DFT results

| formula | space group | system | functional | remark | result | experiment |
|---|---|---|---|---|---|---|
| tetragonal GaO6TaTi | P42nm, tetragonal | P = 7.5 GPa | DFT-PBE | - | a 4.619 Å; c 9.003 Å; calculated density 6.821 g/cc; mean nearest-neighbor separation 1.964 Å; d_min(Ta–first shell) 1.983 Å; longest Ta–neighbour distance in the first coordination sphere 1.989 Å | - |
| hexagonal Ga2N4NbTa | P-6m2, hexagonal | - | DFT-PBE | doubtful: the gap is so narrow that the bands may be crossed or inverted | calculated electronic band gap 0.13 eV | - |
| GeTiO4 | P-6m2 | - | DFT-HSE06 | - | calculated electronic band gap 5.81 eV | - |
| cubic CdCs2FeN6Si6 | Fm-3m, cubic | - | MACE-MPA-0 (machine-learned potential) | - | enthalpy of formation 0.47 eV per atom | - |
| AgInFe2Te4 | I-42m | +1.5% biaxial strain in the (001) plane | DFT-PBEsol | - | out-of-plane strain ε_⊥ for the (001) orientation -2.168 % | - |
| orthorhombic Ge2NiPt | Pmc21, orthorhombic | +3.6% biaxial strain in (001), no Poisson relaxation | DFT-PBE | doubtful | E_strain 31.15 meV/atom | - |
| tetragonal C2Cr2MoTi | P4mm, tetragonal | - | DFT-PBE | - | calculated electronic band gap 0.00 eV | - |
| Co3Se4 | C2/m | - | WC | - | N(E_F) 0.824 states/eV per atom; largest local spin magnetic moment μ_spin 0.059 μ_B | - |
| Sr3NbTi2O9 | P4/mmm | -4.5% biaxial strain in the (001) plane | DFT-PBE | - | a 3.808 Å; c 12.33 Å; calculated density 5.531 g/cc; mean nearest-neighbor separation 2.087 Å; d_min(Nb–first shell) 1.904 Å; longest Nb–neighbour distance in the first coordination sphere 2.058 Å | - |
| orthorhombic B7P8Sb | Pmm2, orthorhombic | - | r2SCAN+D3(BJ) | - | enthalpy of formation 0.25 eV per atom | - |
| B-alpha cesium tin iodide | - | +2% axial strain in the [001] direction | DFT-PBEsol | - | uniaxial stress (tension positive) 0.789 GPa | - |
| tetragonal GeSnTe2 | P4/mmm, tetragonal | - | DFT-PBEsol | - | average volume per atom 28.5 Å3/atom | - |
| trigonal Hf2Se8SnV | P-3m1, trigonal | +1.5% shear deformation between [11-20] and [1-100] | PBE+D3(BJ) | - | electronic DOS in a window of about ±0.4 eV centered on the Fermi energy 0.310 states/eV per atom; degree of spin polarisation around E_F 57.80 %; largest local spin magnetic moment μ_spin 1.354 μ_B; E_strain 0.592 meV/atom; shear component of the stress tensor 0.576 GPa | - |
| CdSnMgO3 | P4mm | at 2 GPa | PBE+D3(BJ) | doubtful | electron band mass 0.41 m_e | - |
| La2MnSb4 | P-4m2 | - | DFT (LDA) | - | electronic DOS in a window of about ±0.4 eV centered on the Fermi energy 0.460 states/eV per atom; largest local spin magnetic moment μ_spin 3.576 μ_B | - |
| monoclinic AlPS2Te2 | C2, monoclinic | +3% biaxial strain in (001), no Poisson relaxation | PBE+D3(BJ) | - | lowest zone-centre optic mode frequency (negative when imaginary) 42.12 cm^-1 | - |
| monoclinic Co2CrCuO4 | C2/m, monoclinic | (001) in-plane biaxial strain of -1% | DFT-PBEsol | - | a 11.36 Å; lattice parameter b 2.819 Å; c 4.957 Å; calculated density 6.270 g/cc; mean nearest-neighbor separation 1.871 Å; d_min(Cr–first shell) 1.869 Å | - |
| tetragonal HgK2Te4Ti | I-42m, tetragonal | - | DFT-HSE06 | - | calculated smallest direct gap 2.210 eV | - |
| tetragonal HO2Ta | P4/mmm, tetragonal | - | DFT-r2SCAN | - | calculated smallest direct gap 1.935 eV | - |
| monoclinic CdO7Si2Sn | C2, monoclinic | (001) in-plane biaxial strain of +0.75% | DFT-PBEsol | - | hole eff. mass (directional harmonic avg.) 2.027 m_e | - |
| monoclinic HfN6Ti5 | C2/m, monoclinic | (010) in-plane biaxial strain of +1.6% | PET-MAD-S 1.6 (machine-learned potential) | - | average volume per atom 10.1 Å3/atom | - |
| trigonal C7Ge5 | P3m1, trigonal | P = 4 GPa | rVV10 | - | average volume per atom 11.5 Å3/atom | - |
| GeBi3SbSe7 | P3m1 | - | optB88-vdW | doubtful: the gap is so narrow that the bands may be inverted | electron band mass 0.14 m_e | - |
| L10 FeNi | P4/mmm, tetragonal | (001) in-plane biaxial strain of +0.5% | DFT-PBEsol | - | average volume per atom 10.8 Å3/atom | unstrained FeNi (P4/mmm): volume = 11.49 Å³/atom (diffraction) |
| Au4In7Sn | P-43m | - | MACE-MPA-0 (machine-learned potential) | - | Hill-averaged shear modulus G_H 16.72 GPa; Young's modulus (Voigt–Reuss–Hill average) 45.50 GPa; elastic stiffness c11 78.67 GPa; elastic stiffness c12 42.16 GPa; elastic stiffness c44 15.77 GPa | - |
| zinc-blende indium phosphide | - | - | PBE+D3(BJ) | without LO-TO splitting | top zone-centre optical mode 299 cm^-1 | highest zone-centre phonon = 306.9 cm⁻¹ (zinc blende (B3), confocal micro-Raman) |
| orthorhombic AlN2Sc | Pmmn, orthorhombic | - | DFT-PBEsol | - | a 3.004 Å; lattice parameter b 4.361 Å; c 5.994 Å; calculated density 4.227 g/cc; mean nearest-neighbor separation 2.074 Å | - |
| rock-salt cadmium sulfide | - | - | DFT-r2SCAN | - | average volume per atom 20.4 Å3/atom | CdS (F-43m): volume = 24.81 Å³/atom (diffraction) |
| GeHf3C3Sn | P3m1 | at 6 GPa | DFT-PBEsol | - | electronic DOS in a window of about ±0.2 eV centered on the Fermi energy 0.130 states/eV per atom | - |
| Ni4TiSiO8 | F-43m | - | DFT-r2SCAN | - | average volume per atom 9.8 Å3/atom | - |
| orthorhombic AlGePd2 | C222, orthorhombic | - | SevenNet-l3i5 (machine-learned potential) | without LO-TO splitting | top zone-centre optical mode 333 cm^-1 | - |
| tetragonal BaHf2O6Sr | P4/mmm, tetragonal | +2% [110] uniaxial strain, lateral dimensions fixed | DFT-PBE | doubtful | hole eff. mass (directional harmonic avg.) 1.326 m_e | - |